Simulation summary

Co1 Hf4 Ru3 (Pmmm, orthorhombic), (001) in-plane biaxial strain of +0.5%; r²SCAN; calculated band gap 0.0 eV
plutonium monosulfide (P63/mmc, hexagonal), from an initial WZ structure; GGA-PBEsol; volume 26 Å³ per atom [expt.: PuS (Fm-3m): volume 21.21 Å³/atom (diffraction)]